Compound, Space group, Case, Functional, Remark, Result, experiment
HfCl3, "C2/m, No. 12", -, PET-OMAD-S (machine-learned potential), doubtful: it includes the strain energy of another functional's geometry, total energy with respect to the P-31m structure -3.31 meV per atom, -
BaFI, "P4/nmm, No. 129", on the lattice of BaFBr, HSE06@PBE, -, theoretical bandgap energy 4.4 eV, -
PtPdSe2S2, -, "nanosheet, +1% uniaxial strain along a shortest lattice vector", HSE06@PBE, doubtful, ionization potential 6.4 eV, -
AsTaCl8, "P2, No. 3", -, PBE+D3(BJ), doubtful, mh* (harmonic average over directions) 2.099 m0, -
cotunnite-type PbBr2, -, -, DFT (PBEsol), -, lowest zone-centre optic mode frequency (negative when imaginary) 16.24 1/cm; one-third of the trace of the high-frequency dielectric tensor 6.301; n∞ (orientational average) 2.510, refractive index 2.53 (white light)
LaYO3, "P-3m1, No. 164", "+1.6% biaxial strain in the (0001) plane, other dimensions held", DFT-LDA, -, theoretical bandgap energy 3.8 eV, -
Fe2Co3Ni3, "P-4m2, No. 115", -, MEAM (force field), without LO-TO splitting, highest phonon wavenumber at q = 0 (without LO–TO splitting) 301 1/cm, -
CdZn2S3, "P3m1, No. 156", -, DFT (PBE), -, theoretical minimum direct band gap 1.395 eV, -
Hf2N2O, "C2/c, No. 15", "-3% biaxial strain in the (001) plane, other dimensions held", r2SCAN meta-GGA, -, average nearest-neighbour interatomic distance 2.034 Å; minimum first-shell distance around O 2.072 Å; distance from oxygen to the furthest atom in its first coordination sphere 2.261 Å, -
B2NP, "Cm, No. 8", "+2.4% uniaxial strain along [001], other dimensions held", GFN1-xTB (tight binding), -, "elastic strain energy 9.205 meV per atom; uniaxial stress (+ tensile, − compressive) 12.20 GPa", -
AlN, -, on the lattice of GaN, DFT-LDA, -, static relative permittivity 9, "unstrained AlN (P63mc): static permittivity 8.7 (ceramic, at 1 MHz)"
Pb3CoNb2O9, "Cm, No. 8", -, PBE+U, -, average volume per atom 14 A^3/atom, -
MgO, Pm-3n, -2% biaxial strain in the (001) plane, rigid-ion Morse (force field), -, average volume per atom 15 A^3/atom, "unstrained MgO (Fm-3m): volume 9.28 Å³/atom (77 K, diffraction)"
MoWN2, "P-6m2, No. 187", +1.6% biaxial strain in the (10-10) plane, DFT (PBEsol), -, average volume per atom 10 A^3/atom, -
Pb2SSe, "R-3m, No. 166", -, revPBE, -, total energy with respect to the C2/m structure -2.90 meV per atom, -
TaW3S7Se, "P3m1, No. 156", -1.5% biaxial strain in the (0001) plane, GFN1-xTB (tight binding), -, theoretical bandgap energy 0.0 eV, -
WSe3, "P6/mmm, No. 191", -, r2SCAN meta-GGA, -, DOS near EF (about ±0.4 eV) 0.671 states/eV per atom, -
Ca2CdSnF8, "P4mm, No. 99", on the lattice of Ca2PbSnF8, HSE06@PBE, -, theoretical minimum direct band gap 4.688 eV, -
MgMnS2, "C2/m, No. 12", +2.25% shear strain between [001] and [010], DFT-LDA, -, highest spin moment of any atom 4.542 Bohr magnetons, -
NiHgAl4, "R-3m, No. 166", -1% biaxial strain in the (0001) plane, DFT (PBEsol), -, strain perpendicular to the (0001) plane 1.051 %, -
ZrTiAs2, "P-6m2, No. 187", P-6m2 order with 9% unlike pairs, DFT (PBEsol), -, average volume per atom 18 A^3/atom, -
RuNiSi4, "R-3m, No. 166", -, DFT (PBEsol), -, cell parameter a 3.862 Å; lattice parameter c 19.38 Å; theoretical density 5.416 g cm⁻³; average nearest-neighbour interatomic distance 2.352 Å; minimum first-shell distance around Ru 2.406 Å; distance from ruthenium to the furthest atom in its first coordination sphere 2.443 Å, -
rhombohedral BiFeO3, "R3c, No. 161", +2% uniaxial strain along [0001], DFT (PBEsol), -, "highest spin moment of any atom 3.629 Bohr magnetons; elastic strain energy 1.545 meV per atom; uniaxial stress (+ tensile, − compressive) 2.365 GPa", "unstrained BiFeO3 (R3c): ordered moment 3.8 μB (for Fe, approximate)"
anti-rutile Ti2N, -, -1.6% biaxial strain in the (001) plane, optB88-vdW, -, DOS near EF (about ±0.2 eV) 0.503 states/eV per atom, -